With r2SCANh, we obtain for Ca$_{24}$Sn$_{4}$O$_{31}$S in P4mm, no. 99 a net moment of 0.00 μB per atom.
With RPBE, we obtain for the (0001) surface of Pd7Sc2Nb12Mo8Se8S32 in R3m (slab: large) an adsorption energy of O by RPBE of 2.71 eV.
Calculations on Na$_{26}$Li$_{2}$Mg$_{24}$RhBi$_{25}$ in P2, no. 3 with r2SCAN+rVV10 yield a volume of 28.0 Å³ per atom.
With r2SCAN, we obtain for a (100) slab of cubic Laves phase HfCo$_{2}$ a work function of 3.82 eV.
With HSE06, we obtain for HgBeF$_{4}$ in I4$_{1}$/a, no. 88 a calculated band gap of 4.74 eV.
With a hybrid's calculation of manganese's light (HSE06 ΔSCF on r2SCAN+U's structure, scaled to measurement), we obtain for SrTa$_{2}$O$_{6}$ in P$\bar{3}$1m, no. 162 (ion: Mn2+, site: Sr) an energy of Mn²⁺'s emission of 2.53 eV.
With r2SCAN+U, we obtain for CrTiTaO$_{6}$ in Cmm2, no. 35 a largest atomic moment of 2.43 μB, a magnetisation of 0.00 T and a lead of parallel spins over the best other order of -4 meV per magnetic atom.
Calculations on a (012) slab of HfTa$_{3}$Ni$_{2}$ in Fmm2, no. 42 (spin-restricted) with r2SCAN yield a surface energy of 2.74 J/m².
Calculations on LiMg$_{5}$Nb$_{5}$O$_{17}$(SO$_{4}$) in P1, no. 1 (spin-restricted) with r2SCANh yield an energy of formation of -2.75 eV per atom.
With r2SCAN, we obtain for MnCo$_{2}$Al$_{4}$ in R$\bar{3}$m, no. 166 a volume of 13.2 Å³ per atom.
Calculations on Pd$_{8}$AuZn$_{2}$ in C2/m, no. 12 with r2SCAN yield a bulk modulus of 171 GPa.
With r2SCAN+U, we obtain for LiSr$_{8}$Cu$_{3}$(AsO$_{4}$)$_{7}$(SO$_{4}$) in P1, no. 1 (remark: the magnetic order is undecided) a largest atomic moment of 0.71 μB, a magnetisation of 0.01 T and a lead of parallel spins over the best other order of -7 meV per magnetic atom.
With r2SCAN+U, we obtain for Na$_{3}$Fe$_{5}$O$_{9}$ in C2/c, no. 15 a largest atomic moment of 3.98 μB, a magnetisation of 0.00 T and a lead of parallel spins over the best other order of -247 meV per magnetic atom.
Calculations on CaRh$_{5}$P$_{3}$ in P4/nmm, no. 129 with r2SCAN yield a density of 7.73 g/cm³, a cohesive energy of 5.29 eV/atom and a states at Fermi level of 0.27 per eV per atom.
With r2SCAN, we obtain for Mo$_{2}$Pd in C2/m, no. 12 a density of 10.69 g/cm³, an energy above competing phases of 88 meV/atom, a cohesive energy of 5.07 eV/atom and a states at Fermi level of 0.75 per eV per atom.
Calculations on HfAl in P4/mmm, no. 123 with r2SCAN yield a density of 9.17 g/cm³, an energy above competing phases of 84 meV/atom, a cohesive energy of 5.37 eV/atom and a states at Fermi level of 0.65 per eV per atom. When HfAl (Bf type, Cmcm) is measured, the density is 9.07 g/cm³ (powder, X-ray density from cell).
Calculations on CaSiF6 in P63/m with r2SCAN yield a shear modulus of 17 GPa and a Young's modulus of 40 GPa.
Calculations on a (001) slab of HfO$_{2}$ in C2/m, no. 12 with r2SCAN yield a surface energy of 0.83 J/m².
Calculations on Al2Si34C35O in Fmm2 with HSE06 yield a calculated band gap of 2.10 eV.
With r2SCAN+rVV10, we obtain for LiAgCdSiS4 in I-4 a density of 3.79 g/cm³, an energy above competing phases of -3 meV/atom and a cohesive energy of 3.76 eV/atom.
With r2SCAN, we obtain for the (100) surface of La6Pd16In7 in Fm-3m a surface energy of 1.18 J/m².
Calculations on Lu15MgTi7SbO40 in P1 with r2SCANh yield a calculated band gap of 4.23 eV.
Calculations on As2O3 in R-3c with HSE06 yield a calculated least direct gap of 4.10 eV and a calculated band gap with spin-orbit coupling of 4.00 eV. In the lab, As2O3 (monoclinic, P21/c) shows a band gap of 4.0 eV.
Calculations on a sodium-for-cadmium substitution in Cd$_{4}$PS$_{2}$Cl in I$\bar{4}$, no. 82 with the study of a defect (r2SCAN+rVV10, against HSE06's band edges, with one trapped carrier's self-interaction removed) yield a dopant's formation energy in mid-gap of 1.96 eV.